Ti3Mo3Al2 in R32 by r2SCAN+SOC (remark: doubtful: it includes the strain energy of another functional's geometry) → heat of formation -0.29 eV atom⁻¹
Ba3SrCa2 in P4/mmm by DFT-PBEsol → heat of formation 0.02 eV atom⁻¹
Al2AgPd6 in #69 by MS2 (remark: doubtful: it includes the strain energy of another functional's geometry) → heat of formation -0.54 eV atom⁻¹
Sn2TeSeO10 in #5 by PBEsol+D3(BJ) (remark: doubtful: it includes the strain energy of another functional's geometry) → heat of formation -1.06 eV atom⁻¹
K2RbP in #225 by MS1 (remark: doubtful: it includes the strain energy of another functional's geometry) → heat of formation -0.20 eV atom⁻¹
AlGa2Zr6 in #189 by DFT-PBEsol → heat of formation -0.40 eV atom⁻¹
Au6Ca3Si2Ge4 in #42 by DFT-r2SCAN (remark: doubtful: it includes the strain energy of another functional's geometry) → heat of formation -0.48 eV atom⁻¹
SbSe in C2/m, sheet, 1 layer by MACE-MPA-0 (machine-learned potential) (remark: doubtful: it includes the strain energy of another functional's geometry) → heat of formation -0.11 eV atom⁻¹
Pt3Mo in #139 by mBEEF (remark: doubtful: it includes the strain energy of another functional's geometry) → heat of formation -0.31 eV atom⁻¹
Ca5SrO6 in #12 by MACE-MPA-0 (machine-learned potential) → heat of formation -3.04 eV atom⁻¹
beta′-MoO3 in P21/c by r2SCAN+rVV10 → heat of formation -2.09 eV atom⁻¹ [experiment: MoO3 (Pnma): formation enthalpy -745.3 kJ/mol, or -1.931 eV/atom (298 K, Kubaschewski thermochemical tables)]
Ga2NiSc in #63 by SevenNet-l3i5 (machine-learned potential) → heat of formation -0.65 eV atom⁻¹
BiNbTi2Zr4 in #38 by DFT-PBEsol → heat of formation -0.05 eV atom⁻¹
AgCuUSr2S5 in #8 by MACE-MPA-0 (machine-learned potential) → heat of formation -1.33 eV atom⁻¹
InAu2SbBi2 in #160 by DFT-PBEsol → heat of formation -0.06 eV atom⁻¹
Pt4ThLaSi4 in #65 by DFT-HSE06 → heat of formation -1.17 eV atom⁻¹
Pb3SnCs4Br12 in #87 by MACE-MPA-0 (machine-learned potential) → heat of formation -1.45 eV atom⁻¹
InSbGeTe4 in R3m, sheet, 1 layer by SCAN (remark: doubtful: it includes the strain energy of another functional's geometry) → heat of formation -0.14 eV atom⁻¹
TiHf2N2 in #12 by r2SCAN+SOC (remark: doubtful: it includes the strain energy of another functional's geometry) → heat of formation -1.61 eV atom⁻¹
HfTa2Co4Ge2Si2 in Immm by DFT-r2SCAN → heat of formation -0.53 eV atom⁻¹
ZnBeTe2 in #31 by vdW-DF3-opt1 (remark: doubtful: it includes the strain energy of another functional's geometry) → heat of formation -0.38 eV atom⁻¹
HgAsP in R3m by DFT-PBEsol → heat of formation 0.09 eV atom⁻¹
thallium(I) nitrite in #152 by r2SCAN+rVV10 (remark: doubtful: it includes the strain energy of another functional's geometry) → heat of formation -0.45 eV atom⁻¹ [experiment: TlNO2 (cubic, Pm-3m): formation enthalpy -142 kJ/mol, or -0.368 eV/atom (298 K)]
GaIn3Te2S2 in #6 by PET-OMAD-S+D3(BJ) (machine-learned potential) → heat of formation -0.34 eV atom⁻¹
Ta2PdTe6 in #12 by rVV10 → heat of formation -0.26 eV atom⁻¹
Ga2Rh2Ge in #164 by AM05 (remark: doubtful: it includes the strain energy of another functional's geometry) → heat of formation -0.48 eV atom⁻¹
Au2ScYGe2 in #156 by rMS-RPBEl (remark: doubtful: it includes the strain energy of another functional's geometry) → heat of formation -0.90 eV atom⁻¹
Ni2Hf3Si2Ge2 in #8 by DFT-r2SCAN → heat of formation -0.67 eV atom⁻¹
K2RbAg3O6 in P2/m by RPA@r2SCAN → heat of formation -0.74 eV atom⁻¹
Cu4Al in P21/m by DFT-HSE06 (remark: doubtful: it includes the strain energy of another functional's geometry) → heat of formation -0.15 eV atom⁻¹
AlPt2ScCa in #119 by vdW-DF-cx (remark: doubtful: it includes the strain energy of another functional's geometry) → heat of formation -1.00 eV atom⁻¹
ZrHf3Se12 in #8 by rev-vdW-DF2 (remark: doubtful: it includes the strain energy of another functional's geometry) → heat of formation -1.04 eV atom⁻¹